formula & space group & system & measured & method & remark & result \\
\hline
monoclinic BiSbSeTe2 & No. 10 & - & - & r2SCAN+D3(BJ) & - & V/N 32 Å³ per atom \\
CdMgSSe & P3m1 & In substituting for Cd, 1 in 9 & - & GGA-PBEsol & - & theoretical largest eigenvalue gap in the neighborhood of the Fermi level 1.264 eV; theoretical gap between the highest occupied and lowest unoccupied levels 0.000 eV \\
Re3MoO12 & P4/mmm & neutral O vacancy (site 4 of 4), 32-atom cell, from the pure elements & - & r²SCAN & doubtful & defect formation enthalpy ΔHf 3.8 eV \\
B2 AlNi & - & (110) surface plane, 10.2 Å thick layer & - & GGA-PBE & - & γ_surf 1.6 J/m2 \\
orthorhombic ordered W0.5Mo0.5C & No. 44 & (100) surface plane, 7.3 Å thick layer & bulk W0.5Mo0.5C (hexagonal, P-6m2): band gap = 0 eV (a metal, no gap) & GGA-PBE & - & theoretical band-gap energy 0.0 eV \\
monoclinic HfVO4 & No. 7 & - & - & GGA-PBE & without LO-TO splitting & top zone-centre optical mode 718 cm⁻¹ \\
D03 Fe3Si & - & - & saturation moment per atom = 1.2 μB (saturation magnetization) & GGA-PBEsol & - & net magnetization 1.2 μB/atom \\
monoclinic ordered In0.75Ga0.25P & No. 8 & (010) surface plane, 6.1 Å thick layer & - & GGA-PBEsol & - & γ_surf 0.7 J/m2 \\
rocksalt PbTe & No. 225 & (001) surface plane, 12.9 Å thick layer & bulk PbTe (rocksalt, Fm-3m): smallest direct gap = 0.32 eV (300 K, direct) & HSE & doubtful: the k-points may have missed a band edge, or a crossing of bands & theoretical Eg^dir 1.636 eV \\
rhombohedral ScAlO3 & No. 161 & neutral point defect H(i), 70-atom simulation cell, with respect to the elemental phases & - & MACE-MPA-0 (machine-learned potential) & - & defect formation enthalpy ΔHf 0.3 eV \\
Ba3Al3Si2Ge & R32 & - & - & r²SCAN & - & N(E) within ~0.4 eV of EF 0.484 states/eV per atom; mixing energy relative to BaAlGe and BaAlSi in the P-6m2 structure -0.403 meV per atom \\
CoNiGeSi & P21 & (001) surface, 9.2 Å film & - & GGA-PBEsol & - & N(E) within ~0.2 eV of EF 0.483 states/eV per atom \\